1. Y3CuO6 [P-1]: r²SCAN bulk elastic modulus 151 GPa
2. ordered In0.0625Ga0.75Al0.1875N [I-43m]: r²SCAN bulk elastic modulus 194 GPa
3. Ru2Ir [Cmcm]: r²SCAN bulk elastic modulus 355 GPa; vs lab value: Ru2Ir (alloy, P63/mmc): bulk modulus 316 GPa (X-ray diffraction in a diamond anvil cell)
4. ordered Mg0.5Zn0.5Se0.5S0.5 [P3m1]: r2SCAN+rVV10 bulk elastic modulus 64 GPa
5. Cu2ZnSnTe2Se2 [C2]: r2SCAN+rVV10 bulk elastic modulus 60 GPa
6. Ba6Bi3O2 [I4/mmm]: r2SCAN+rVV10 bulk elastic modulus 35 GPa
7. Hg2Nb2O7 [Fd-3m]: r2SCAN+rVV10 bulk elastic modulus 172 GPa
8. Ni2Co3O8 [C2/m]: r²SCAN bulk elastic modulus 183 GPa
9. Y5Ir19P12 [P-62m]: r²SCAN bulk elastic modulus 227 GPa
10. Sc2SbS [Pnma]: r2SCAN+rVV10 bulk elastic modulus 85 GPa
11. Sc5As4Te [P6_3/mmc]: r2SCAN+rVV10 bulk elastic modulus 89 GPa
12. Sr4ZrO6 [R-3c]: r²SCAN bulk elastic modulus 95 GPa
13. Sc2HfN3 [C2/m]: r2SCAN+rVV10 bulk elastic modulus 238 GPa
14. Ba3Al2Sn2 [Immm]: r²SCAN bulk elastic modulus 33 GPa
15. NiTiTe2 [Cmce]: r2SCAN+rVV10 bulk elastic modulus 38 GPa
16. In2Cr3O8 [C2/m]: r²SCAN bulk elastic modulus 188 GPa
17. ordered In0.125Al0.875Si2O6 [P1]: r2SCAN+rVV10 bulk elastic modulus 61 GPa
18. CeZrIn6 [P4/mmm]: GGA-PBEsol bulk elastic modulus 74 GPa
19. Ni3Ga [P63/mmc]: r²SCAN bulk elastic modulus 201 GPa
20. Sc2GaTe [C2/m]: r²SCAN bulk elastic modulus 63 GPa
21. Zn3Ta2O8 [C2/c]: r²SCAN bulk elastic modulus 133 GPa
22. CeRhSb [Pnma]: r2SCAN+rVV10 bulk elastic modulus 104 GPa
23. Sr7Cu8SnO16 [C2]: r2SCAN+U bulk elastic modulus 113 GPa
24. GeTeS [P2_1/c]: r2SCAN+rVV10 bulk elastic modulus 18 GPa